PBEsol gives VF2 in P42/mnm, No. 136 ((001) biaxial strain, ε∥ = +0.5%) a largest spin moment on one atom of 2.587 μB. GFN1-xTB (tight binding) predicts that SnSiGe2 in P-4m2, No. 115 has a volume of 25 Å³/atom. r2SCAN predicts that the neutral point defect V_{Au} in K3AuGe4 in Pmmn, No. 59 (32-atom host supercell) has a mean outward shift of the defect site's first shell of neighbours of 0.009 Å and a largest shift of a host atom of 0.211 Å. LDA gives Si2SnGe in P-4m2, No. 115 a volume of 24 Å³/atom. PBEsol predicts that the point defect Zr_{In} in InN (site fraction 1/18) has a lattice constant a of 3.536 Å, a lattice constant c of 5.709 Å, a mean distance from the doped site to its 4 nearest neighbours of 2.079 Å and a change in volume per atom of 0.399 %. PBEsol gives a (0 1 0)-oriented surface of Hf2Ti2NbN5 in Imm2, No. 44 (4.4 Å thick film) a mean distance to the nearest neighbour of 2.125 Å, a distance between the film's outermost nuclei of 2.648 Å and a shortest distance between two atoms of 2.089 Å. B3LYP gives a sheet of BiSbN2F2 in C2/c (2 layers) a calculated smallest direct gap of 3.351 eV. Measurements on HfTiO4 (orthorhombic alpha-PbO2 type, disordered, Pbcn) find a formation enthalpy of -2034 kJ/mol (powder, 298 K, oxide-melt solution calorimetry with tabulated oxide enthalpies). PBE predicts that HfTiO4 in I41/amd, No. 141 has an energy of formation of -3.0 eV/atom. PBE gives the (001) surface of Pt2Mo-type VNi2 in Immm (11.4 Å film) a mean distance to the nearest neighbour of 2.512 Å, a distance between the film's outermost nuclei of 10.06 Å and a shortest distance between two atoms of 2.510 Å. MACE-MPA-0 (machine-learned potential) gives P substituting for Ge in Si3C2Ge in I-4m2 (1 in 5) (remark: doubtful: it relaxed to a cell whose proportions differ from the given one's by over 8%) a substitution energy of -0.5 eV. Measurements on HgS (phase not stated) find an ionisation energy of 5.9 eV (photoelectric threshold). HSE06 predicts that the (10-10) surface of cinnabar (HgS) in P3221 (8.3 Å film) has an ionization energy of 6.3 eV. PBE gives K2PdAs2 in Cmcm, No. 63 an energy of formation of -0.5 eV/atom. r²SCAN+D3(BJ) predicts that Janus SnSSe in P3m1 has a lattice constant a of 3.742 Å and a lattice constant c of 6.090 Å. LDA predicts that Bi substituting for Te (4-fold site) in NaAlTe2 in Amm2 (1 in 18) (remark: doubtful: it includes the strain energy of another functional's geometry) has a substitution energy of 1.1 eV. PBE predicts that a (1 0 0)-oriented surface of MoGeSi in Pnma, No. 62 (9.3 Å thick film) (remark: doubtful: it includes the strain energy of another functional's geometry) has a surface energy of 2.0 J/m2. PBEsol predicts that a (11-20)-oriented surface of wurtzite CdSe in P63mc, No. 186 (8.6 Å thick film) has a mean distance to the nearest neighbour of 2.587 Å, a distance between the film's outermost nuclei of 6.861 Å and a shortest distance between two atoms of 2.566 Å. In experiments on Pd (fcc, Fm-3m), the mean surface energy is 2.1 J/m². EAM (force field) gives a (0 0 1)-oriented surface of Pd (3.9 Å thick film) a surface energy of 1.4 J/m2. LDA gives a (11-20)-oriented surface of Si2CGe in P3m1, No. 156 (10.3 Å thick film) a work function of 4.6 eV. PET-MAD-S 1.6 (machine-learned potential) predicts that GeSi2C2Sn in I-4m2 (remark: without LO-TO splitting) has a top optical phonon of 671 cm-1. PBEsol predicts that a (1 1 0)-oriented surface of CoPt3Ni2 in P4/mmm, No. 123 (3.8 Å thick film) has a density of states within about 0.2 eV of the Fermi level of 1.472 states/eV per atom, a spin polarisation near the Fermi level of -61.02 % and a largest spin moment on one atom of 2.031 μB. r2SCAN gives P substituting for O (next to 1 Ge, 1 Si and 1 Ti) in SnGeTiSiO8 in Imm2 (1 in 24) a net spin moment of the cell of 1 μB and a largest spin moment on one atom of 0.388 μB. BLYP gives SrCaIr3O8 in R3m, No. 160 a density of states within about 0.4 eV of the Fermi level of 0.471 states/eV per atom. optB86b-vdW gives a (0 0 1)-oriented surface of SrSi2 in P4332, No. 212 (8.1 Å thick film) (remark: doubtful: it includes the strain energy of another functional's geometry) a surface energy of 1.0 J/m2. PBEsol predicts that the neutral point defect V_{Zn} (next to 3 S and 1 Se) in Zn2SSe in P3m1, No. 156 (36-atom supercell at +3% (0001) epitaxial strain) has a mean outward shift of the defect site's first shell of neighbours of 0.034 Å and a largest shift of a host atom of 0.177 Å.